Calculated properties

GGA-PBEsol run on HgMg3S2Te2 (P3m1) (remark: without LO-TO splitting) finished: highest optical phonon frequency at Γ = 357 cm⁻¹
GGA-PBEsol run on MgHg4Se5 (R3m), in the unit cell of MgCd4Se5 (remark: without LO-TO splitting) finished: highest optical phonon frequency at Γ = 287 cm⁻¹
LDA run on CBiO3 (R-3m) (remark: without LO-TO splitting) finished: highest optical phonon frequency at Γ = 1500 cm⁻¹
HSE06+D3 run on CH2ClF (Freon 31) (P21), P = 4 GPa (remark: without LO-TO splitting) finished: highest optical phonon frequency at Γ = 3259 cm⁻¹
PET-MAD-S 1.6 (machine-learned potential) run on NiAs-type palladium monotelluride, biaxially strained by +1.2% in the (10-10) plane (remark: without LO-TO splitting) finished: highest optical phonon frequency at Γ = 147 cm⁻¹
GGA-PBEsol run on NbWMo4 (Cmm2) (remark: without LO-TO splitting) finished: highest optical phonon frequency at Γ = 260 cm⁻¹
HSE run on Ge5SSeTe3 (Cm), (001) in-plane biaxial strain of +2%, no out-of-plane cell relaxation (remark: without LO-TO splitting) finished: highest optical phonon frequency at Γ = 256 cm⁻¹
LDA run on Ca2CdSe2F2 (P-4m2) (remark: without LO-TO splitting) finished: highest optical phonon frequency at Γ = 353 cm⁻¹
MACE-MPA-0+D3(BJ) (machine-learned potential) run on CsSrGaCl6 (P312) (remark: without LO-TO splitting) finished: highest optical phonon frequency at Γ = 270 cm⁻¹
r²SCAN run on YAgTe2 (P-3m1) (remark: without LO-TO splitting) finished: highest optical phonon frequency at Γ = 179 cm⁻¹
r²SCAN run on YSc3O8 (Cm), (010) in-plane biaxial strain of +1.6%, no out-of-plane cell relaxation (remark: without LO-TO splitting) finished: highest optical phonon frequency at Γ = 925 cm⁻¹
LDA run on Ru2GaAl (P4/mmm) (remark: without LO-TO splitting) finished: highest optical phonon frequency at Γ = 333 cm⁻¹
PET-OMat-S (machine-learned potential) run on In7P2As2Sb3 (R3m), +2.4% strain applied along the [0001] axis (remark: without LO-TO splitting) finished: highest optical phonon frequency at Γ = 275 cm⁻¹
r²SCAN run on BiSb3O8 (C2), biaxially strained by +3% in the (001) plane (remark: without LO-TO splitting) finished: highest optical phonon frequency at Γ = 763 cm⁻¹
r²SCAN run on Sn5Ge4Si (Imm2), [001], [100] shear strain component = +2.25% (remark: without LO-TO splitting) finished: highest optical phonon frequency at Γ = 346 cm⁻¹
GGA-PBEsol run on CdAs2 (cadmium diarsenide) (I4122) (remark: without LO-TO splitting) finished: highest optical phonon frequency at Γ = 252 cm⁻¹
HSE06+D3(BJ) run on InAsS3 (Cmc21) (remark: without LO-TO splitting) finished: highest optical phonon frequency at Γ = 363 cm⁻¹
PET-MAD-S 1.6 (machine-learned potential) run on ZrGa2In (P4/mmm) (remark: without LO-TO splitting) finished: highest optical phonon frequency at Γ = 198 cm⁻¹
HSE run on Sr2SiF8 (C2/m), +1% uniaxial strain along [001] (remark: without LO-TO splitting) finished: highest optical phonon frequency at Γ = 812 cm⁻¹
PET-OMat-S (machine-learned potential) run on hexagonal diamond elemental silicon, biaxially strained by -0.75% in the (0001) plane (remark: without LO-TO splitting) finished: highest optical phonon frequency at Γ = 511 cm⁻¹ [expt.: unstrained Si (4-layer polytype, P63/mmc): highest zone-centre phonon 516 cm⁻¹ (powder, Raman at room temperature)]
MACE-MPA-0 (machine-learned potential) run on ZnSc2InN (P4/mmm) (remark: without LO-TO splitting) finished: highest optical phonon frequency at Γ = 327 cm⁻¹
HSE run on In5Ga2P5As2 (R3m), biaxially strained by +1.5% in the (0001) plane (remark: without LO-TO splitting) finished: highest optical phonon frequency at Γ = 367 cm⁻¹
HSE run on rutile vanadium(IV) oxide (P42/mnm), biaxially strained by -0.75% in the (110) plane (remark: doubtful: the result may have an error that comes from the set-up or the analysis; without LO-TO splitting) finished: highest optical phonon frequency at Γ = 808 cm⁻¹ [expt.: unstrained VO2 (low-temperature phase, P21/c): highest zone-centre phonon 710 cm⁻¹ (infrared-active, E perpendicular to a_m, infrared spectroscopy)]
r²SCAN run on Ag3As11 (Cm), biaxially strained by +1% in the (001) plane (remark: without LO-TO splitting) finished: highest optical phonon frequency at Γ = 269 cm⁻¹